Calculated properties

At the EAM (force field) level, Al5Ag4Ni (space group P3m1) (biaxial ε∥ = -3%, (0001) plane) (remark: doubtful: it relaxed to a cell whose proportions differ from the given one's by over 8%) shows a strain energy per atom of 20.00 meV per atom and an avg. in-plane stress (+ = tension) of -6.931 GPa.
According to DFT-HSE06, WAs (space group Pnma) (in the WP lattice) has a calculated E_gap of 0.00 eV.
At the OFR2 level, L10 FeNi (space group P4/mmm) (shear strain of +1.12% between the [100] and [001] directions) shows a net spin moment of 1.63 Bohr magnetons per atom. As measured, unstrained Fe0.5Ni0.5 (alloy, Fm-3m) has a saturation moment per atom of 1.65 μB (magnetisation).
At the DFT-HSE06 level, ZrS (space group P4/nmm) (biaxial ε∥ = -1.5%, (110) plane) shows a calculated E_gap of 0.00 eV. As measured, unstrained ZrS (NaCl type, Fm-3m) has a band gap of 0 eV (a metal, no gap).
According to DFT-HSE06, AlFe2Ta (space group P4/mmm) has an isotropic shear modulus μ (Hill approximation) of 161.4 GPa, a VRH Young's modulus of 390.5 GPa, a second-order elastic constant C11 of 456.3 GPa, a second-order elastic constant C12 of 128.6 GPa, a second-order elastic constant C13 of 102.1 GPa and a second-order elastic constant C33 of 440.4 GPa.
At the WC level, La4ZrN5 (space group I4/m) shows an electronic density of states near the Fermi level (within about 0.2 eV) of 0.207 states/eV per atom.
According to DFT-PBEsol, Li3AsSSe3 (space group Cm) has an average distance from the Li site to its 4 nearest neighbors of 2.514 Å.
At the MACE-MPA-0 (machine-learned potential) level, Ga6InSb7 (space group R3m) shows a B0 of 47 GPa.
According to HISS, HfSn3SSe7 (space group Cm) ([010] axis strained uniaxially by -0.5%) has a calculated Eg (direct) of 1.198 eV.
At the DFT-r2SCAN level, CuAu-ordered Ga2PAs (space group P-4m2) shows a volume per atom of 21.4 Å³ per atom.
According to DFT (LDA), Fe2O3 (space group Ia-3) has a formation energy per atom of -1.47 eV per atom. When Fe2O3 (trigonal, R-3c) is measured, the formation enthalpy is -824 kJ/mol, or -1.71 eV/atom.
According to DFT-PBEsol, GaAuSc (space group P-6m2) has a formation energy per atom of -0.78 eV per atom.